DFT results

At the DFT (r2SCAN) level, Ti5Zn2Al in I4/mmm shows a formation energy of -0.27 eV/atom.

At the DFT (r2SCAN) level, Cu2HgSnTe3Se in Cm shows a volume of 28.8 Å³/atom.

According to hybrid DFT (HSE06), HgCd4Te5 in I-4 has a computed least direct gap of 1.18 eV and a computed band gap with spin-orbit coupling of 0.88 eV. In experiments on HgCd4Te5 (alloy, F-43m), the band gap is 1.05 eV (300 K, optical transmission).

According to DFT (r2SCAN), Zn2TeSe(102) surface in I-42d has a surface energy of 0.36 J/m2.

At the DFT (r2SCAN) level, interstitial H in NiSi64 in R-3m shows a binding energy of one added H atom of -0.98 eV, a volume that one added H atom takes up of 3.1 Å³ and a change of the cell's net moment with one H atom added of 1 μB.

At the DFT (r2SCAN) level, a neutral Te vacancy in ZnInAsTe in R3m (μ_Te at the Te-rich limit) shows a formation energy of 3.07 eV.

At the DFT (r2SCAN) level, ZnAl10O16 in R3m shows a volume of 9.3 Å³/atom.

According to DFT (r2SCAN), Pd6B in C2/c has a shear modulus of 42 GPa and a Young's modulus of 116 GPa.